- angelellite (Fe4As2O11): BEEF-vdW (remark: not the ground state) max. atomic spin moment ms 3.999 μ_B; vs observed: ordered moment 4.37 μB (for Fe, neutron powder diffraction)
- Al7P2As5 (Imm2), neutral P-on-As antisite (site 1 of 3), 28-atom cell, from the pure elements: rMS-RPBEl (remark: doubtful: it includes the strain energy of another functional's geometry) formation energy -0.32 eV